r2SCAN+U predicts that CoTeO3 in R-3 has a total magnetic moment per atom of 0.00 μ_B/atom.
r²SCAN predicts that L21 GaCoNi2 has a compression modulus of 189 GPa.
HSE06 predicts that copper aluminium disulphide (CuAlS2) in P3m1 has a theoretical smallest direct gap of 2.80 eV, a crystal density of 3.87 g/cc and a formation energy with respect to competing phases of 124 meV atom⁻¹. Experiment gives CuAlS2 (chalcopyrite, I-42d) a band gap of 3.5 eV and a density of 3.47 g/cm³.
r2SCAN+rVV10 gives defect chalcopyrite cadmium indium telluride a crystal density of 5.73 g/cc, a formation energy with respect to competing phases of -18 meV atom⁻¹ and a cohesive energy per atom of 2.85 eV/atom. When CdIn2Te4 (I-4) is measured, the density is 5.9 g/cm³ (defect chalcopyrite).
r2SCAN+U predicts that cesium gallium oxide (CsGaO2) in I-42d has a total magnetic moment per atom of 0.00 μ_B/atom.
r²SCAN gives rubidium barium aluminum fluoride (RbBaAlF6) in P63mc a total magnetic moment per atom of 0.00 μ_B/atom.
HSEsol predicts that Sb2SeS2 in Pnma has a theoretical bandgap energy of 1.60 eV. Experimentally, Sb2SeS2 (alloy, Pnma) has a band gap of 1.42 eV (film, optical transmission).
r2SCAN+U predicts that zinc iron aluminum oxide (Zn2FeAl3O8) in R-3m has a maximum on-site magnetic moment of 4.00 μB, a magnetization of 0.00 T and a FM stabilisation energy against the most favourable competing order of -14 meV per magnetic atom.
r²SCAN predicts that MnZnSn in P4/nmm has a ΔE_f of -0.04 eV/atom.
HSE06 predicts that V2Tl3NaO6F2 in P-3m1 has a theoretical smallest direct gap of 4.31 eV.
r2SCANh predicts that LiCd2GaS4 in I-4 has a theoretical bandgap energy of 3.06 eV.
HSEsol gives sodium lithium gallium telluride (NaLiGa2Te4) in I-4 a total magnetic moment per atom of 0.00 μ_B/atom.
HSE06 predicts that zinc hafnium tantalum oxide (Zn2Hf3Ta2O13) in P1 (no spin) has a ΔE_f of -2.92 eV/atom.
r²SCAN gives potassium platinum germanide (KPt4Ge2) in Cmmm (no spin) a crystal density of 11.47 g/cc, a cohesive energy per atom of 4.85 eV/atom and a DOS at E_F of 0.39 per eV per atom.
r2SCAN+rVV10 predicts that silver aluminum ditelluride (AgAlTe2) in P41212 has a ΔE_f of -0.33 eV/atom.
r²SCAN gives GdMn2 in Cmcm a crystal density of 7.39 g/cc, a cohesive energy per atom of 3.53 eV/atom and a DOS at E_F of 0.98 per eV per atom.
r2SCAN+D4 gives sulfur(II) chloride (SCl2) in P212121 a crystal density of 2.19 g/cc and a formation energy with respect to competing phases of 60 meV atom⁻¹.
r²SCAN predicts that FeGe3O8H in Pm has a G of 128 GPa and an E-modulus of 319 GPa.
r2SCAN+U gives calcium manganese oxide (Ca4MnO5) in P2/m a maximum on-site magnetic moment of 3.98 μB, a magnetization of 0.00 T and a FM stabilisation energy against the most favourable competing order of -78.1 meV per magnetic atom.
HSE06 predicts that the Li-Ti-Ir-Sn compound LiTiIrSn in F-43m has a theoretical bandgap energy of 1.74 eV.
r²SCAN gives NaCl-type thorium(IV) carbide a crystal density of 10.51 g/cc, a formation energy with respect to competing phases of -2 meV atom⁻¹, a cohesive energy per atom of 7.19 eV/atom and a DOS at E_F of 0.395 per eV per atom. In the lab, it shows a density of 10.6 g/cm³ (cubic, 298 K) and a cohesive energy of 1435 kJ/mol (heats of formation).
GGA-PBE predicts that potassium titanium selenide (K2Ti3Se6) in P-31m has an atomic volume of 25.8 Å^3/atom.
PBE0 gives anhydrite-type sodium perchlorate a theoretical bandgap energy of 8.63 eV.
r²SCAN gives C15 Co2Lu(111) surface a surface energy σ of 1.75 J m-2.
HSEsol predicts that barium tantalum sulfide (Ba5Ta4S15) in C2/c has a theoretical bandgap energy of 1.49 eV.
GGA-PBE gives antiperovskite InSc3B a ΔE_f of -0.41 eV/atom.
r2SCAN+U predicts that monoclinic β-molybdic anhydride (no spin) has a crystal density of 4.54 g/cc. Experiment gives MoO3 (Pnma) a density of 4.696 g/cm³ (299 K).
r²SCAN predicts that TlSbTeSe in P21/c has a ΔE_f of -0.30 eV/atom.
r2SCAN+U+rVV10 gives manganese(I) chloride (MnCl) in P-3m1 an atomic volume of 21.7 Å^3/atom.
r²SCAN predicts that the (110) surface of sodium copper phosphide (Na2CuP) in Cmcm has a surface energy σ of 0.53 J m-2.
r2SCAN+rVV10 gives ZnLi2SiS4 in I-4 an atomic volume of 19.1 Å^3/atom.
r2SCAN+U+V (U and V by linear response) gives manganese palladium fluoride (MnPd2F6) in P-31m (element: Pd) a fundamental gap from Hubbard-corrected r2SCAN (r2SCAN+U+V) of 3.65 eV.